DFT results

Calculations on rock-salt VN (Fm-3m) (on the lattice of VC) with DFT-PBE yield a DOS within ~0.2 eV of EF of 0.900 states/eV per atom, a ⟨vF⟩ of 4.143 10⁵ m/s, a GH of 147.6 GPa, a Young's modulus (Voigt–Reuss–Hill average) of 377.2 GPa, a c11 of 542.7 GPa and a c12 of 152.9 GPa. In the lab, VN (Fm-3m) shows a C11 of 533 GPa (film, line-focus acoustic microscopy) and a C12 of 135 GPa (film, line-focus acoustic microscopy). In the lab, unstrained VN (NaCl type, Fm-3m) shows a shear modulus of 142 GPa and a Young's modulus of 357 GPa. With DFT-r2SCAN, we obtain for CrFe2F9 (P-3m1) a net magnetic moment μ of 0.0 μ_B/atom.